First-principles data

According to HISS, tetragonal intermetallic Fe2PtAgNi4 in #123 has a net magnetization of 1.35 Bohr magnetons per atom.

According to DFT-PBEsol, beta′-TaRu (P = 12 GPa) has a cell volume per atom of 14.9 A^3/atom. Experiment gives TaRu (P4/mmm) at ambient pressure a volume of 15.37 Å³/atom (diffraction).

At the MS1 level, cubic LaZn3O4 (lanthanum zinc oxide) in #223 shows a density of states N(E) averaged over approximately E_F ± 0.4 eV of 0.168 states/eV per atom.

At the CHGNet 0.3.0 (machine-learned potential) level, hexagonal MoN (molybdenum nitride) in #194 shows a cell volume per atom of 10.2 A^3/atom. In experiments on MoN (P63mc), the volume is 10.01 Å³/atom (diffraction).

According to PBEsol+SOC, rhombohedral KSmTe2 (potassium samarium telluride) in #166 has a net magnetization of 1.27 Bohr magnetons per atom.

At the revPBE0 level, tetragonal SrLi2S2 (strontium lithium sulfide) in #141 shows a calculated smallest direct gap of 4.799 eV.

At the BEEF-vdW level, trigonal intermetallic SrCa3Cu4 in #156 (remark: doubtful: it includes the strain energy of another functional's geometry) shows a formation energy per atom of -0.12 eV atom⁻¹.

At the r2SCAN+D3(BJ) level, monoclinic ZrMo2O8 (zirconium molybdenum oxide) in #12 (under uniaxial strain of -0.8% in the [001] direction) shows a direction-averaged hole mass m_h (harmonic mean) of 2.234 m_0, an E(ε) − E(0) of 0.171 meV/atom and an axial stress under uniaxial loading (tensile positive) of -0.134 GPa.

At the GFN1-xTB (tight binding) level, Ti8Ge in I4/mmm (+1% uniaxial strain along [110]) shows a cell volume per atom of 17.3 A^3/atom.

At the r2SCAN+SOC level, orthorhombic intermetallic MoPdPt in #65 shows a formation energy per atom of -0.22 eV atom⁻¹.

At the DFT-r2SCAN level, trigonal GaPbIO6 in #149 shows a compression modulus of 107 GPa.

At the LDA (VWN) level, cubic intermetallic Pd7Cu in #225 shows a calculated band gap of 0.00 eV.

At the SevenNet-0 (machine-learned potential) level, Ta2Hf5 in C2/m shows a compression modulus of 111 GPa.

At the DFT-r2SCAN level, orthorhombic Fe11Si (iron silicide) in #65 (P = 3 GPa) shows a cell volume per atom of 11.4 A^3/atom.

According to BEEF-vdW, rhombohedral In3Te4 (indium telluride) in #166 (+4.5% [11-20]/[0001] shear strain) has a calculated band gap of 0.00 eV.

At the MACE-MPA-0 (machine-learned potential) level, trigonal CdZnO2 (cadmium zinc oxide) in #156 (under uniaxial strain of +0.5% in the [1-100] direction) shows an E(ε) − E(0) of 0.094 meV/atom and an axial stress under uniaxial loading (tensile positive) of 0.405 GPa.

At the DFT-r2SCAN level, monoclinic Ba5BiSbO2 in #8 shows a m_e* of 0.81 m_0.

According to vdW-DF-C09, trigonal HfSnVS6 (hafnium tin vanadium sulfide) in #149 has a formation energy per atom of -1.12 eV atom⁻¹.

At the DFT-r2SCAN level, monoclinic Mg5HgO6 (magnesium mercury oxide) in #12 shows a D_calc of 5.647 g/cm3, a nearest-neighbor distance averaged over all atoms of 2.062 angstrom, a cell length a of 5.347 angstrom, a lattice parameter b of 9.201 angstrom, a lattice parameter c of 5.327 angstrom and a conventional unit cell angle β of 110.2 °.

At the DFT (LDA) level, hexagonal Ta5AlC2 (tantalum aluminum carbide) in #187 shows a density of states N(E) averaged over approximately E_F ± 0.2 eV of 0.567 states/eV per atom.

At the DFT-r2SCAN level, tetragonal GdCu2Ge2 (gadolinium copper germanide) in #139 (remark: doubtful: it includes the strain energy of another functional's geometry) shows a formation energy per atom of -0.54 eV atom⁻¹.

At the DFT (LDA) level, rhombohedral K3Ag3SbAs in #160 (P = 6 GPa) shows a calculated band gap of 0.77 eV.

At the DFT-PBEsol level, tetragonal intermetallic SrAg2Pb2 in #129 shows a cell volume per atom of 26.8 A^3/atom.

According to r2SCAN+D3(BJ), CS2 in P42/mnm (+1.5% biaxial strain in the (001) plane) has a lowest ω_opt(Γ) (< 0 if imaginary) of 53.94 cm⁻¹.